Computed values

PBE+D3(BJ) run on MgZnO2 in #156, Al_Zn (site 3 of 4), 1 in every 12 substituted (remark: doubtful) finished: calculated largest spacing between adjacent energy levels near the Fermi level = 1.273 eV; vs experiment: MgZnO2 (alloy, P63mc): band gap 4.5 eV (film)
PBEsol+D3(BJ) run on zinc selenide, (110)-oriented slab, approximately 8 Å thick, with Te on the outermost Se sites finished: electron affinity = 3.37 eV
PET-OMat-S (machine-learned potential) run on β-titanium trichloride, C_i^0, titanium-rich, 24 atoms/cell (remark: doubtful: it includes the strain energy of another functional's geometry) finished: defect formation energy = 3.88 eV
GGA-PBE run on disilicon dinitride oxide(010) surface in #36, thickness t = 8.3 Å finished: IP = 6.54 eV